PBEsol gives TiVC2 [P-4m2, No. 115] (remark: without LO-TO splitting) a top zone-centre optical mode of 706 cm-1.
SevenNet-l3i5 (machine-learned potential) predicts that TiNb2CN2 [P-6m2] (remark: without LO-TO splitting) has a top zone-centre optical mode of 610 cm-1.
PBEsol gives antifluorite dilithium selenide (+1% biaxial strain in the (111) plane) (remark: without LO-TO splitting) a top zone-centre optical mode of 349 cm-1.
CHGNet 0.3.0 (machine-learned potential) gives α-germanium(II) telluride [R3m, No. 160] (remark: without LO-TO splitting) a top zone-centre optical mode of 47 cm-1. In experiments on it, the highest zone-centre phonon is 122 cm⁻¹ (rhombohedral, A1 mode, Raman).
PBEsol predicts that ScInN2 [P4/nmm] (remark: without LO-TO splitting) has a top zone-centre optical mode of 586 cm-1.
r2SCAN gives AlB2-type hafnium diboride [P6/mmm, No. 191] (at 10 GPa) (remark: without LO-TO splitting) a top zone-centre optical mode of 854 cm-1.
r2SCAN gives alpha-zirconium (at 6 GPa) (remark: without LO-TO splitting) a top zone-centre optical mode of 171 cm-1.
PET-OMat-S (machine-learned potential) gives B1 hafnium(III) nitride (-0.8% uniaxial strain along [110]) (remark: without LO-TO splitting) a top zone-centre optical mode of 482 cm-1.
PET-OMAD-S (machine-learned potential) gives GaB2P3 [P3m1, No. 156] (remark: without LO-TO splitting) a top zone-centre optical mode of 746 cm-1.
r2SCAN predicts that NaIn [Fd-3m] (+2.4% biaxial strain in the (001) plane, other dimensions held) (remark: without LO-TO splitting) has a top zone-centre optical mode of 165 cm-1.
PBEsol gives NaCl-type magnesium selenide (remark: without LO-TO splitting) a top zone-centre optical mode of 191 cm-1.
rev-vdW-DF2 gives GaAlO3 [R3m] (+1% biaxial strain in the (0001) plane) (remark: without LO-TO splitting) a top zone-centre optical mode of 696 cm-1.
PBEsol predicts that TiNi2Sn [Fm-3m] (at 6 GPa) (remark: without LO-TO splitting) has a top zone-centre optical mode of 231 cm-1.
PBEsol predicts that HgCdSeTe [Pmm2, No. 25] (remark: without LO-TO splitting) has a top zone-centre optical mode of 171 cm-1.
PBEsol predicts that YHg [Pm-3m, No. 221] (remark: without LO-TO splitting) has a top zone-centre optical mode of 101 cm-1.
PBEsol predicts that MgSiN2 [R-3m] (remark: without LO-TO splitting) has a top zone-centre optical mode of 765 cm-1. When MgSiN2 (wurtzite-derived orthorhombic, Pna21) is measured, the highest zone-centre phonon is 1026 cm⁻¹ (powder, Raman).